DFT results

TlSmSi (Cmcm, orthorhombic) by r²SCAN+rVV10 => density 8.73 g/cm³, energy above competing phases 71 meV/atom, states at Fermi level 0.49 per eV per atom
Sc₄Sb₃Te (Cmmm, orthorhombic) by r²SCAN+rVV10 => net moment 0.00 μB per atom
Sn2GeO6 (P21/c), (10-1) surface by r2SCAN => surface energy 1.40 J/m²
tin disulfide (Pnma, orthorhombic) by r²SCAN+rVV10 => net moment 0.00 μB per atom
MgLiNaSiTe₄ (Pc, monoclinic) by derived from HSE06, and from the study of doping limits (r²SCAN, against HSE06's band edges) => span between the two doping limits 0.72 eV
CaTh4(AsO4)6 (C2) by a fit to the RPA's screening (on r²SCAN's bands) => inverse range of the screening 1.41 Å⁻¹
CoLiP (P4/nmm, tetragonal) by r2SCAN => shear modulus 48 GPa, Young's modulus 119 GPa
ThY₂KSb₂Te₂ (R3m, rhombohedral) by r²SCAN+rVV10 => bulk modulus 46 GPa
Au₇Li₁₆K₆ (Fm-3m, cubic) by r2SCAN => bulk modulus 23 GPa
La3SiN (Pm-3m), (221) surface by r2SCAN => surface energy 0.86 J/m²
Be₄BCl₃F₈ (Amm2, orthorhombic) by r2SCAN => volume 16.8 Å³ per atom
V₈Al₅Ga₄Zn₁₄CuN₃₂ (P1, triclinic) by r2SCAN => net moment 0.00 μB per atom
NiRbIO₆ (P312, trigonal) by r²SCAN+U => density 4.44 g/cm³, energy above competing phases 26 meV/atom
LiCu4Cd10Ga5S20 (P2) by HSE06 => calculated least direct gap 1.77 eV, calculated band gap with spin-orbit coupling 1.65 eV
Bi3InSe6 (R3m) by HSE06+D3 => energy of formation -0.47 eV per atom
Bi₄SnIn₄ (I4/m, tetragonal), (001) surface by r²SCAN+rVV10 => work function 4.23 eV
RbTe₂Se (R3m, rhombohedral) by r²SCAN+rVV10 => density 4.95 g/cm³, energy above competing phases 240 meV/atom, cohesive energy 2.52 eV/atom, states at Fermi level 0.67 per eV per atom
Li₂CsSb (P-3m1, trigonal) by r²SCAN+rVV10 => net moment 0.00 μB per atom
MnZrGe (P-62m, hexagonal) by r2SCAN => shear modulus 80 GPa, Young's modulus 195 GPa
BeCd₃O₄ (Pmn2₁, orthorhombic) by r2SCAN => density 6.46 g/cm³, energy above competing phases 107 meV/atom, cohesive energy 3.88 eV/atom
Pa₂Pb₂O₇ (Fd-3m, cubic) by r2SCAN => bulk modulus 115 GPa
Ti₄GaGe₂AsO₁₆ (Pmma, orthorhombic) by r2SCAN => calculated band gap 1.79 eV
Sn₂Ac₂O₇ (Fd-3m, cubic) by r2SCAN => net moment 0.00 μB per atom
Sr8Zn4Ta3SbO20F4 (P1) by a hybrid's calculation of manganese's light (HSE06 ΔSCF on r²SCAN+U's structure, scaled to measurement) => energy of Mn²⁺'s emission 1.69 eV